the scheelite hafnium germanate (101) surface (8.8 Å slab) was studied in vdW-DF3-opt1, where its ionization potential equals 6.35 eV.
Au substituting for Si (site 2 of 2) in alpha-SrSiO3 (C2/c) (1 in 6) was studied in DFT-PBEsol, where its substitution energy equals 11.13 eV.
Within HISS, the zinc metastannate (010) surface (Pnc2) (15.6 Å slab) is found to have a calculated smallest direct gap of 3.413 eV. As measured, bulk ZnSnO3 (R-3) has an optical gap of 3.7 eV (at an unstated temperature, by optical absorption).
An ultrathin sheet of CaTlI3 was studied in DFT-HSE06, where its ionization potential equals 6.53 eV.
Within rev-vdW-DF2, W4S6TeSe (Pm) is found to have a formation energy of -0.77 eV per atom.
CaPtP (P63/mmc) was studied in SevenNet-l3i5 (machine-learned potential), where its elastic constant C44 equals 23.10 GPa, its Poisson's ratio (Hill average) equals 0.401, its longitudinal speed of sound in a polycrystal equals 4.121 km/s, its transverse speed of sound in a polycrystal equals 1.672 km/s and its elastic Debye temperature equals 206.6 K.
A neutral germanium vacancy (V_Ge) in Ti6Ge2Si (P31m) (simulation box of 54 atoms) was studied in DFT-r2SCAN, where its mean outward shift of the defect site's first shell of neighbours equals -0.034 Å and its largest shift of a host atom equals 0.242 Å.
Within r2SCAN+D3(BJ)-ATM+SOC, a neutral antimony vacancy (V_Sb) (site 2 of 4) in In5AsSb4 (Cm) (30-atom supercell, elemental reference states) (remark: doubtful: it includes the strain energy of another functional's geometry) is found to have a formation energy of 2.66 eV.